Hg4ZnSe4Te (Imm2) by Stillinger-Weber (force field) (remark: without LO-TO splitting) => highest zone-center phonon 298 cm⁻¹
Co2Ni7 (P-31m) by EAM (force field) (remark: without LO-TO splitting) => highest zone-center phonon 278 cm⁻¹
La2In2O4I3Br (I4mm) by MACE-MPA-0+D3(BJ) (machine-learned potential) (remark: without LO-TO splitting) => highest zone-center phonon 536 cm⁻¹
TiReFe4 (F-43m) by PET-OMat-S (machine-learned potential) (remark: without LO-TO splitting) => highest zone-center phonon 379 cm⁻¹
MgPt8 (I4/mmm) by EAM (force field) (remark: without LO-TO splitting) => highest zone-center phonon 373 cm⁻¹
MoPt7 (I4/mmm) by GFN1-xTB (tight binding) (remark: without LO-TO splitting) => highest zone-center phonon 140 cm⁻¹
YInS3 (Cmc21) by PET-OMAD-S+D3(BJ) (machine-learned potential) (remark: without LO-TO splitting) => highest zone-center phonon 360 cm⁻¹
Sr2CoPd3Ge4 (P-4m2) by PET-OMat-S (machine-learned potential) (remark: without LO-TO splitting) => highest zone-center phonon 224 cm⁻¹
SnAl2C (R-3m) by MACE-MPA-0 (machine-learned potential) (remark: without LO-TO splitting) => highest zone-center phonon 439 cm⁻¹
Cd5BeS3Se3 (P3m1) by SevenNet-l3i5 (machine-learned potential) (remark: without LO-TO splitting) => highest zone-center phonon 516 cm⁻¹
Mn5Fe2Co3 (P4/mmm) by MEAM (force field) (remark: without LO-TO splitting) => highest zone-center phonon 250 cm⁻¹
La4VP2Se (P2/m) by MACE-MPA-0 (machine-learned potential) (remark: not the ground state; without LO-TO splitting) => highest zone-center phonon 232 cm⁻¹
PuAl2 (Fd-3m) by LDA (remark: not the ground state; without LO-TO splitting) => highest zone-center phonon 437 cm⁻¹
BaRa2Sc3Si3H3 (R3) by GGA-PBEsol (remark: doubtful: it relaxed to a cell whose proportions differ from the given one's by over 8%; without LO-TO splitting) => highest zone-center phonon 888 cm⁻¹
Cd3Cu2O5 (Immm) by SevenNet-l3i5 (machine-learned potential) (remark: without LO-TO splitting) => highest zone-center phonon 645 cm⁻¹
Ag2HgGeSe4 (Pmn21) by SevenNet-0 (machine-learned potential) (remark: without LO-TO splitting) => highest zone-center phonon 248 cm⁻¹
UIr2 (Fd-3m) by PET-OMat-S (machine-learned potential) (remark: without LO-TO splitting) => highest zone-center phonon 245 cm⁻¹
IrNiSi (P4/nmm) by PET-OMat-S (machine-learned potential) (remark: without LO-TO splitting) => highest zone-center phonon 455 cm⁻¹
Mn2IrCo2AuAl2 (Imma) by SevenNet-l3i5 (machine-learned potential) (remark: doubtful: it relaxed to a cell whose proportions differ from the given one's by over 8%; without LO-TO splitting) => highest zone-center phonon 330 cm⁻¹
Mn2FeGe (P4/mmm) by GGA-PBEsol (remark: without LO-TO splitting) => highest zone-center phonon 321 cm⁻¹
In4PSb3 (I-42m) by GGA-PBEsol (remark: without LO-TO splitting) => highest zone-center phonon 293 cm⁻¹
PtCu5 (C2/m) by SevenNet-0 (machine-learned potential) (remark: without LO-TO splitting) => highest zone-center phonon 222 cm⁻¹
CaY3Ga8 (R3m) by PET-OMAD-S (machine-learned potential) (remark: without LO-TO splitting) => highest zone-center phonon 235 cm⁻¹
AgCrRh2 (P4/mmm) by GGA-PBEsol (remark: without LO-TO splitting) => highest zone-center phonon 269 cm⁻¹
C12H12S4 (P21/c), at 1 GPa by rVV10 (remark: without LO-TO splitting) => highest zone-center phonon 3034 cm⁻¹
Ta3Hf2W3 (Immm) by PET-OMat-S (machine-learned potential) (remark: without LO-TO splitting) => highest zone-center phonon 178 cm⁻¹
LaNi4In (Cmmm) by PET-OMat-S (machine-learned potential) (remark: without LO-TO splitting) => highest zone-center phonon 273 cm⁻¹
Hf2GeSiO8 (P-4m2), +1.5% biaxial strain in the (001) plane by GGA-PBEsol (remark: without LO-TO splitting) => highest zone-center phonon 838 cm⁻¹
Zr4FeNiAs2 (Pm) by MACE-MPA-0 (machine-learned potential) (remark: without LO-TO splitting) => highest zone-center phonon 216 cm⁻¹
Cd3HgSeTe3 (P3m1) by r²SCAN (remark: without LO-TO splitting) => highest zone-center phonon 181 cm⁻¹
Cd2AsCl (R3m) by r²SCAN (remark: without LO-TO splitting) => highest zone-center phonon 211 cm⁻¹
wolframite-type MgWO4 (P2/c) by GGA-PBEsol (remark: without LO-TO splitting) => highest zone-center phonon 902 cm⁻¹; vs measured: highest zone-centre phonon 916.8 cm⁻¹ (wolframite, single crystal, Raman scattering)